{"compound": "LaIr3Pt2", "space_group": "P6/mmm", "method": "DFT-PBEsol", "remark": "without LO-TO splitting", "highest zone-center phonon frequency [cm⁻¹]": 216}
{"compound": "SrAgGa3", "space_group": "I4mm", "method": "optB88-vdW", "remark": "doubtful: it includes the strain energy of another functional's geometry", "formation energy [eV per atom]": -0.41}
{"compound": "ZrRuAl", "space_group": "Cmcm", "method": "DFT-PBEsol", "longitudinal speed of sound in a polycrystal [km/s]": 5.988, "transverse speed of sound in a polycrystal [km/s]": 3.112, "elastic Debye temperature [K]": 404.6}
{"compound": "ordered In0.5Ga0.5P", "space_group": "Cmmm", "system": "at p = 1.5 GPa", "method": "DFT-PBEsol", "volume [Å³ per atom]": 23.4}
{"compound": "zinc silicate (Zn2SiO4)", "space_group": "I-42m", "system": "ε_[001] = +0.5%, uniaxial", "measured": "unstrained Zn2SiO4 (willemite): refractive index = 1.691 (natural mineral)", "method": "HSE06+BSE", "refractive index at 589 nm with excitons": 1.822}
{"compound": "cubic diamond (carbon)", "system": "+2.4% [111] uniaxial strain, lateral dimensions fixed", "measured": "unstrained C (diamond, Fd-3m): smallest direct gap = 7.3 eV", "method": "hybrid DFT (HSE06)", "calculated smallest direct gap [eV]": 6.387}
{"compound": "nickel (Ni)", "space_group": "Pm-3n", "measured": "Ni (Fm-3m): volume = 10.94 Å³/atom (diffraction)", "method": "PET-OMat-S (machine-learned potential)", "volume [Å³ per atom]": 11.0}
{"compound": "HfGeO4", "space_group": "P21212", "method": "MGGAC", "hole mass (harmonic mean over directions) [m_e]": 1.630}
{"compound": "MoW2Rh5", "space_group": "Amm2", "method": "DFT-PBEsol", "longitudinal speed of sound in a polycrystal [km/s]": 6.067, "transverse speed of sound in a polycrystal [km/s]": 3.364, "elastic Debye temperature [K]": 461.7}
{"compound": "Li5VO5", "space_group": "C2/m", "method": "r²SCAN+D3(BJ)-ATM", "calculated band gap [eV]": 1.73}
{"compound": "ordered InP0.875As0.125", "space_group": "P3m1", "method": "DFT (LDA)", "remark": "doubtful: it includes the strain energy of another functional's geometry", "formation energy [eV per atom]": -0.20}
{"compound": "stannane (SnH4)", "space_group": "C2/c", "system": "at p = 1 GPa", "method": "DD-RSH-CAM", "calculated smallest direct gap [eV]": 7.705}
{"compound": "Sn3Ge4", "space_group": "R-3m", "method": "PET-OMAD-S (machine-learned potential)", "formation energy [eV per atom]": 0.04}
{"compound": "ordered CuGa0.5Al0.5O2", "space_group": "P-6m2", "method": "DFT-PBEsol", "remark": "doubtful: two programs disagree under PBEsol", "hole mass (harmonic mean over directions) [m_e]": 1.717}
{"compound": "Zr2CN4", "space_group": "P-3m1", "method": "r²SCANh+SOC", "calculated band gap [eV]": 2.99}
{"compound": "Au2CuAgIn8", "space_group": "I4/mmm", "method": "hybrid DFT (HSE06)", "density of states within about 0.4 eV of the Fermi level [states/eV per atom]": 0.295, "highest zone-centre vibration of the computed cell [cm⁻¹]": 159.4, "energy of mixing from AuCuIn4 and AuAgIn4 in the P4/mmm structure [meV/atom]": 0.598}
{"compound": "GaVO4", "space_group": "I-4", "method": "TASK", "mean electron effective mass [electron masses]": 2.91}
{"compound": "Ti2IrCu5", "space_group": "C222", "method": "TM", "formation energy [eV per atom]": -0.20}
{"compound": "ordered Mg0.25Cd0.75S0.5Te0.5", "space_group": "Pm", "method": "DFT (r2SCAN)", "hole mass (harmonic mean over directions) [m_e]": 0.353}
{"compound": "CaAs2O6", "space_group": "C2/m", "method": "DFT (r2SCAN)", "formation energy [eV per atom]": -1.76}
{"compound": "ordered Ge0.5Si0.5O2", "space_group": "Cmmm", "method": "rigid-ion Morse (force field)", "volume [Å³ per atom]": 8.9}
{"compound": "CsK2ScP2O8", "space_group": "P-3m1", "system": "-1.2% uniaxial strain along [11-20]", "method": "DFT (r2SCAN)", "remark": "without LO-TO splitting", "highest zone-center phonon frequency [cm⁻¹]": 1160}
{"compound": "ordered SrZn2Al0.5In0.5Si", "space_group": "C2", "method": "OFR2", "formation energy [eV per atom]": -0.34}
{"compound": "Ba4N2HBr", "space_group": "R-3m", "method": "PET-OMat-S (machine-learned potential)", "lowest optical phonon at the zone centre (negative if imaginary) [cm⁻¹]": 23.06}
{"compound": "CsIrTe2", "space_group": "R-3m", "system": "ε_[0001] = +0.75%, uniaxial", "method": "r²SCAN+D3(BJ)-ATM", "lowest optical phonon at the zone centre (negative if imaginary) [cm⁻¹]": 50.71}
{"compound": "Ta2AlCo5", "space_group": "C222", "method": "DFT (LDA)", "calculated band gap [eV]": 0.00}
{"compound": "Zr4Ta4AgAu3", "space_group": "I4mm", "method": "SOGGA", "formation energy [eV per atom]": -0.27}
{"compound": "Na3Tl2Br5", "space_group": "C2/m", "method": "DFT (r2SCAN)", "formation energy [eV per atom]": -1.54}
{"compound": "thortveitite-type cobalt pyroarsenate", "method": "DFT (r2SCAN)", "remark": "without LO-TO splitting", "highest zone-center phonon frequency [cm⁻¹]": 993}
{"compound": "Sc7In", "space_group": "Fm-3m", "method": "PET-OMAD-S (machine-learned potential)", "longitudinal speed of sound in a polycrystal [km/s]": 4.427, "transverse speed of sound in a polycrystal [km/s]": 2.154, "elastic Debye temperature [K]": 253.3}
{"compound": "ordered Al2S2Te0.5Se0.5", "space_group": "Imm2", "method": "revM06", "calculated band gap [eV]": 5.10}
{"compound": "Ag2CaSiSSe3", "space_group": "Cm", "method": "DFT (r2SCAN)", "formation energy [eV per atom]": -0.83}